{"compound": "trigonal Pb2MnZnO2SeS", "space_group": "No. 156", "method": "MACE-MPA-0 (machine-learned potential)", "K_0 [GPa]": 40}
{"compound": "tetragonal Ta8Ru3Cu5", "space_group": "No. 99", "method": "MACE-MPA-0 (machine-learned potential)", "K_0 [GPa]": 199}
{"compound": "tetragonal Ti4CoAu", "space_group": "No. 123", "method": "SevenNet-0 (machine-learned potential)", "K_0 [GPa]": 153}
{"compound": "trigonal ScAl6GaN8", "space_group": "No. 156", "method": "PET-MAD-S 1.6 (machine-learned potential)", "K_0 [GPa]": 187}
{"compound": "monoclinic Ti3Pt2Ni", "space_group": "No. 11", "method": "DFT (PBEsol)", "K_0 [GPa]": 175}
{"compound": "tetragonal Y2AuAg3", "space_group": "No. 99", "method": "r2SCAN meta-GGA", "K_0 [GPa]": 87}
{"compound": "tetragonal RbV2S2O", "space_group": "No. 123", "method": "MACE-MPA-0 (machine-learned potential)", "K_0 [GPa]": 32}
{"compound": "tetragonal Co2TaSi2", "space_group": "No. 139", "method": "PET-OMat-S (machine-learned potential)", "K_0 [GPa]": 206}
{"compound": "tetragonal NaTaF6", "space_group": "No. 132", "method": "PET-MAD-S 1.6 (machine-learned potential)", "K_0 [GPa]": 32, "experimental value": "NaTaF6 (Fm-3m): bulk modulus 14.47 GPa (high-pressure powder diffraction)"}
{"compound": "monoclinic AuCdAlTe3", "space_group": "No. 8", "method": "r2SCAN meta-GGA", "K_0 [GPa]": 49}
{"compound": "Ga2Al2As3Sb", "space_group": "P3m1", "method": "DFT (PBEsol)", "K_0 [GPa]": 65}
{"compound": "rhombohedral Cd2Mg5S4Se3", "space_group": "No. 160", "method": "PET-OMat-S (machine-learned potential)", "K_0 [GPa]": 50}